Computed values

Compound, Symmetry, System, measured, Functional, Remark, Result
Sc2CI2, R-3m, started as R-3m, -, HSEsol, -, calculated direct band gap 1.868 eV
Np, P4/nmm, "biaxial ε∥ = +1%, (001) plane", -, r²SCAN, without LO-TO splitting, ω_max(Γ) 140 cm-1
ErAgTe₂, P4̄2₁m, pressurized to 2 GPa, -, r²SCAN, -, maximum spin magnetic moment on a single atom 2.903 μ_B
CoAgAl2, Fm-3m, at 7.5 GPa, -, LDA, -, electronic density of states near the Fermi level (within about 0.2 eV) 0.547 states/eV per atom; average vF 5.431 10⁵ m/s
LuAlB₂O₆, R3̄, "biaxial ε∥ = +2.4%, (0001) plane", -, DD-r2SCANH, -, photon energy at which the absorption coefficient reaches 10 μm⁻¹ 9.607 eV; R(589 nm) 6.326 %; n(589 nm) 1.672; optical extinction coefficient at a wavelength of 589 nm 0.000; n(193 nm) 1.788; optical extinction coefficient at a wavelength of 193 nm 0.000
ordered Hf₀.₅Zr₀.₅Fe₂, F4̄3m, -, -, PET-OMat-S (machine-learned potential), -, atomic volume 14.2 Å³ per atom
CsInZnSe2, Cmme, -, -, LDA+SOC, -, atomic volume 30.9 Å³ per atom
C₆H₁₄N₄O₄S₂, P1̄, -, "a = 6.101, b = 7.645, c = 8.446 Å (single crystal, 300 K, single-crystal X-ray diffraction, on the paper's own axes)", HSE06+D3, -, cell length a 6.023 Å; lattice parameter b 7.488 Å; unit cell dimension c 8.379 Å; calculated density 1.462 g/cm³; ⟨dNN⟩ 1.145 Å; shortest O nearest-neighbour distance 1.210 Å
C₁₁H₁₅CuCl₂N₂O₂, P1, pressurized to 4 GPa, -, DD-PBE0, -, calculated direct band gap 2.194 eV
Ba₂SiGeTe₆, P1̄, "P1̄ chemical order, 0% hetero-pairs", -, HSE06, -, calculated band gap Eg 1.48 eV
MgHg2SSe2, P3m1, -, -, PBEsol, -, electronic density of states near the Fermi level (within about 0.2 eV) 0.410 states/eV per atom
HgGaSbS, R3m, -, -, PBEsol+D3(BJ), without LO-TO splitting, ω_max(Γ) 332 cm-1